DFT results

| formula | space group | system | method | remark | result | observed |
|---|---|---|---|---|---|---|
| SnSi₅C₆ | Cm | - | PET-OMAD-S+D3(BJ) (machine-learned potential) | - | lowest optical phonon at the zone centre (negative if imaginary) 128.9 cm⁻¹ | - |
| W₃MoSe₆Te₂ | P3m1 | (0001) biaxial strain, ε = +1.5% | PBE+D3(BJ) | doubtful | electron effective mass 0.58 electron masses | - |
| Zn₅S₄Se | I4̄m2 | - | LAK | doubtful: the cell isn't fully relaxed | formation energy -1.07 eV per atom | - |
| TaVMo | P3m1 | - | r²SCAN+rVV10 | - | density of states within about 0.2 eV of the Fermi level 0.978 states/eV per atom; mean Fermi velocity 4.071 10⁵ m/s | - |
| Ce2NiSi3 | P-6m2 | +3% uniaxial strain along [11-20] | DFT (PBEsol) | - | lattice constant c 7.834 Å; density 6.268 g/cm³; mean distance to the nearest neighbour 2.527 Å; shortest distance from Ce to its first shell of neighbours 2.924 Å; longest distance from Ce to its first shell of neighbours 3.129 Å; mean transverse strain -0.940 % | - |
| zirconium silicate (ZrSiO₄) | R3̄m | - | DFT (PBE) | - | lattice constant a 5.547 Å; lattice constant c 30.93 Å; density 2.216 g/cm³; mean distance to the nearest neighbour 1.756 Å | ZrSiO4 (α, I41/amd): density = 4.7 g/cm³ |
| WGeSi | C2/m | - | DFT (PBEsol) | - | formation energy -0.23 eV per atom | - |
| NaH₂Sb₃O₉ | P1̄ | - | SevenNet-l3i5 (machine-learned potential) | - | lowest optical phonon at the zone centre (negative if imaginary) 45.48 cm⁻¹ | - |
| YSc₂GaN₄ | R3̄m | - | DFT (PBEsol) | - | shear modulus (Hill average) 102.0 GPa; Young's modulus (Hill average) 261.5 GPa; elastic constant C11 364.2 GPa; elastic constant C12 134.6 GPa; elastic constant C13 99.93 GPa | - |
| ZrSiTe | P4/nmm | - | r²SCAN+rVV10 | doubtful: it relaxed to a cell whose proportions differ from the given one's by over 8%; without LO-TO splitting | highest zone-center phonon 342 cm⁻¹ | - |
| ZrTi₂VSi₄ | Pmm2 | 4 GPa | DFT (LDA) | - | density of states within about 0.2 eV of the Fermi level 0.551 states/eV per atom | - |
| Pt₆GaBi | P4/mmm | - | PET-OMAD-S (machine-learned potential) | - | formation energy -0.25 eV per atom | - |
| wurtzite zinc selenide | P6₃mc | (0001) biaxial strain, ε = -1.5% | PBE0@PBE | - | calculated smallest direct gap 2.956 eV | unstrained ZnSe (wurtzite, P63mc): band gap = 2.8 eV (0 K, direct) |
| Ta₄NbWCN₅ | Pm | +1.5% strain applied along the [010] axis | BLYP | - | density of states within about 0.4 eV of the Fermi level 0.157 states/eV per atom | - |
| ZrHfN2 | P4/mmm | - | optB88-vdW | - | lowest optical phonon at the zone centre (negative if imaginary) 165.3 cm⁻¹ | - |
| Pb₂HfTiO₆ | P4mm | - | SevenNet-0 (machine-learned potential) | - | shear modulus (Hill average) 42.96 GPa; Young's modulus (Hill average) 112.7 GPa; energy relative to the Imm2 structure -11.26 meV/atom; Poisson's ratio (Hill average) 0.312; longitudinal speed of sound in a polycrystal 4.221 km/s; transverse speed of sound in a polycrystal 2.208 km/s | - |
| clinopyroxene magnesium metagermanate | - | - | HSE06@PBE | - | calculated smallest direct gap 4.449 eV | MgGeO3 (Pbca): optical gap = 5.68 eV (polycrystal, 295 K, diffuse reflectance) |
| zinc blende aluminum phosphide | - | - | PBE+D3(BJ) | without LO-TO splitting | highest zone-center phonon 443 cm⁻¹ | zone-centre TO phonon = 13.2 THz, or 440.3 cm⁻¹ |
| Ta2W3Nb | Cmm2 | - | LAK | doubtful: it includes the strain energy of another functional's geometry | formation energy 0.04 eV per atom | - |
| CdAgPO₄ | Cmcm | (001) biaxial strain, ε = -0.5% | DFT (PBEsol) | - | longest distance from P to its first shell of neighbours 1.575 Å; strain normal to the (001) plane 0.529 % | - |
| NaInF₄ | R3̄m | - | WC | - | calculated band gap 4.45 eV | - |
| Tl₂CrO₃ | Cmcm | - | PBE+U | - | magnetic moment 0.33 μB per atom | - |
| Pb₆S₅Se | C2/m | (100) biaxial strain, ε = +1.5% | PET-OMat-S (machine-learned potential) | - | energy relative to the unstrained cell 3.322 meV/atom; mean in-plane stress, positive in tension 1.275 GPa | - |
| CsCNS | Pnma | under biaxial strain of +1% in the (001) plane, other dimensions fixed | DFT (r2SCAN) | - | electron effective mass 0.87 electron masses | - |